orthorhombic Y6Au5Sn (Cmmm), (010) surface plane, 22.8 Å film by DFT-HSE06 → density of electronic states g(E) within roughly 0.2 eV on either side of the Fermi level 0.483 states/eV per atom
Fr2PtH2 (I4/mmm), Pd substituting for Pt, 1 in 5 by DFT-HSE06 → computed widest DOS gap near the Fermi level E_F 1.735 eV, computed E_gap (HOMO-LUMO) 1.735 eV
ilmenite NiTiO3 (R-3), Mo substituting for Ti, 1 in 8 by DFT-PBEsol (remark: not the ground state) → total magnetic moment per cell 14 μ_B, highest spin magnetic moment among all atomic sites 1.492 μ_B
triclinic ZnAl2SeTe3 (P1) by DFT-PBEsol → lattice constant a 5.870 Å, b-axis lattice constant 5.873 Å, lattice parameter c 7.070 Å, mass density 4.856 g/cm³, mean NN distance 2.522 Å, avg. distance from Al to its 4 NNs 2.580 Å
rhombohedral Ba6AgN (R-3), B_i^{×}, 32-atom cell by HISS → density of electronic states g(E) within roughly 0.4 eV on either side of the Fermi level 0.864 states/eV per atom
VSi2 (I4/mmm), neutral Si vacancy, 27-atom cell, V-rich by DFT-HSE06 (remark: doubtful: it includes the strain energy of another functional's geometry) → formation enthalpy 2.65 eV
rhombohedral BaSrPBr (R3m), (11-20) surface plane, 6.8 Å film by PBEsol+D3(BJ) → ionization potential 3.08 eV
φ-AgIn2 by PET-OMat-S (machine-learned potential) → C44 7.33 GPa, Poisson's ratio ν_H in the Hill approximation 0.418, polycrystalline longitudinal sound velocity 2.774 km s⁻¹, shear sound speed (polycrystalline) 1.042 km s⁻¹, θ_D from elastic constants 123.1 K
K2TeBr6 (P21/c), Cl substituting for Br (site 1 of 3), 4.17% Cl by sX-LDA → computed widest DOS gap near the Fermi level E_F 2.786 eV, computed E_gap (HOMO-LUMO) 2.786 eV [expt.: undoped K2TeBr6 (P21/c): optical gap 2.17 eV (optical)]
tetragonal LaInO (P4/nmm), (100) surface plane, 6.1 Å film by DFT-HSE06 (remark: doubtful: it includes the strain energy of another functional's geometry) → specific surface energy 0.72 J/m²
tetragonal CaRuFeP2 (I-4m2), As_P, 1 in 10 by r2SCAN+rVV10 → energy of substitution 0.80 eV
hexagonal V4GaGeC2 (P-6m2), (11-20) surface plane, 5.9 Å film by DFT-HSE06 → computed VBM–CBM gap 0.00 eV
TlSe-type In0.5Ga0.5Te (I4/mcm), (100) surface plane, 8.3 Å film by DFT-HSE06 → computed VBM–CBM gap 0.82 eV
orthorhombic InGaSSe (Pmn21), (100) surface plane, 11.7 Å film by DFT (LDA) (remark: doubtful: it includes the strain energy of another functional's geometry) → specific surface energy 0.63 J/m²
monoclinic ordered Cd0.5Hg0.5Te (Pm), V_Hg^{×} (site 2 of 3), 24-atom cell, from the pure elements by MS0 (remark: doubtful: it includes the strain energy of another functional's geometry) → formation enthalpy 2.04 eV
D024 TiPt3, (0001) surface plane, 11.2 Å film by DFT-r2SCAN → specific surface energy 1.98 J/m²